Calculated properties

Calculations on Nb2Si3Y3 in P63/mcm with DFT-r2SCAN yield a V/N of 20.4 Å^3/atom.
Calculations on C2NbTb in R-3m with DFT-r2SCAN yield a V/N of 13.4 Å^3/atom.
With DFT-r2SCAN, we obtain for hcp Re in P63/mmc a V/N of 14.7 Å^3/atom. As measured, it has a volume of 14.71 Å³/atom (diffraction).
Calculations on AlF6Rh in R-3 with DFT-r2SCAN yield a V/N of 11.1 Å^3/atom.